OTi<sub>6</sub> (space group P-31m), -3.6% biaxial strain in the (11-20) plane; DFT-PBEsol; mean density of states in a window of roughly ±0.2 eV centred on E<sub>F</sub>: 0.823 states/eV per atom; E<sub>strained</sub> − E<sub>unstrained</sub>: 31.24 meV/atom; mean in-plane stress σ<sub>∥</sub> (positive = tensile): -9.571 GPa
C<sub>10</sub>H<sub>8</sub>I<sub>2</sub>N<sub>2</sub>Ni (space group C2/c), on the lattice of C10H8I2N2Pt; r2SCAN+rVV10 (remark: doubtful); direction-averaged hole mass m<sub>h</sub> (harmonic mean): 5.567 m₀
demicheleite-(Br) (bismuth sulfobromide) (space group Pnma), +2.4% biaxial strain in the (010) plane; rev-vdW-DF2; calculated band gap E<sub>g</sub>: 1.95 eV [measured: unstrained BiSBr (Pnma): optical gap = 1.96 eV (optical absorption)]
Be<sub>2</sub>Hg<sub>2</sub>SeTe<sub>3</sub> (space group P3m1), +1.6% biaxial strain in the (10-10) plane; PET-OMAD-S (machine-learned potential); E<sub>strained</sub> − E<sub>unstrained</sub>: 3.782 meV/atom; mean in-plane stress σ<sub>∥</sub> (positive = tensile): 1.435 GPa
MnNiRhTa (space group I-4m2), -0.75% uniaxial strain along [001]; DFT-PBEsol; average transverse strain: 0.299 %
FeIn2 (space group Fddd); PET-OMat-S (machine-learned potential) (remark: not the ground state; doubtful: it relaxed to a cell whose proportions differ from the given one's by over 8%); atomic volume: 20.1 Å³/atom
FeBi2PbO6 (space group R3); DFT-PBEsol; net magnetization: 0.20 μB/atom
zinc sulfide (space group P3m1); DFT-PBEsol; average electron effective mass: 0.17 m₀ [measured: ZnS (phase not stated): electron mass = 0.28 m_e (300 K)]
CoGeMn (space group P6<sub>3</sub>/mmc), -0.75% uniaxial strain along [11-20]; SOGGA; mean density of states in a window of roughly ±0.2 eV centred on E<sub>F</sub>: 0.796 states/eV per atom; spin polarisation near the Fermi level: -11.45 %; highest spin magnetic moment among all atomic sites: 2.485 μB [measured: CoGeMn (hexagonal Ni2In-type, P63/mmc): ordered moment = 2.4 μB (for Mn, NMR)]
V3Co (space group Pm-3n), +1% biaxial strain in the (110) plane; DFT-PBEsol; atomic volume: 12.2 Å³/atom
Zr2RuPt3Si4 (space group P-4m2), at 15 GPa; M06-SX; mean density of states in a window of roughly ±0.2 eV centred on E<sub>F</sub>: 0.220 states/eV per atom
Mn<sub>3</sub>Ni<sub>7</sub> (space group C2/m); DFT-PBEsol (remark: not the ground state); atomic volume: 10.9 Å³/atom
Sr2Ca3Pt2 (space group C2/m); DFT-HSE06; atomic volume: 32.2 Å³/atom
Sr2Ti2Sb2OF2 (space group I4/mmm), +1.5% biaxial strain in the (001) plane; PBEsol+U; calculated band gap E<sub>g</sub>: 0.00 eV
Al<sub>2</sub>As<sub>3</sub>Ga<sub>2</sub>N (space group Cm); DFT-r2SCAN; atomic volume: 19.1 Å³/atom
strontium superoxide (space group P2/m), on the lattice of CaO4; r2SCAN+D3(BJ); mean density of states in a window of roughly ±0.2 eV centred on E<sub>F</sub>: 0.914 states/eV per atom
TaRuCoNi (space group Pmmm); HISS; net magnetization: 0.42 μB/atom
CuIr<sub>2</sub>Ti<sub>3</sub> (space group P-3m1); MACE-MPA-0 (machine-learned potential); lowest zone-center optical phonon frequency (negative if imaginary): -78.63 1/cm
Pt<sub>11</sub>Ti<sub>5</sub> (space group P4mm), on the lattice of Ti5Al11; DFT-r2SCAN; mean density of states in a window of roughly ±0.4 eV centred on E<sub>F</sub>: 0.624 states/eV per atom
Al<sub>8</sub>CoPt<sub>2</sub>Ru<sub>5</sub> (space group I4/mmm), +2% biaxial strain in the (100) plane; DFT-PBEsol; atomic volume: 13.5 Å³/atom
Ag<sub>8</sub>Ni (space group I4/mmm), +6.75% shear strain between [001] and [100]; DFT-PBEsol; reflectivity at 589 nm: 81.55 %; n(589 nm): 0.969; extinction coefficient at 589 nm: 4.139; extinction coefficient at 193 nm: 1.402
beta-Sn (space group I41/amd), -1.2% uniaxial strain along [001]; DFT-r2SCAN; mean density of states in a window of roughly ±0.2 eV centred on E<sub>F</sub>: 0.442 states/eV per atom; mean Fermi velocity ⟨v<sub>F</sub>⟩: 13.42 10⁵ m/s; E<sub>strained</sub> − E<sub>unstrained</sub>: 0.881 meV/atom; σ (uniaxial, tension positive): -0.658 GPa
Br<sub>2</sub>HfSe (space group R3m); vdW-DF2 (remark: without LO-TO splitting); ω<sub>max</sub>(Γ): 291 1/cm
Co<sub>2</sub>Mn<sub>3</sub>Ni<sub>7</sub> (space group Pmmm), at 4 GPa; DFT-PBEsol; net magnetization: 1.08 μB/atom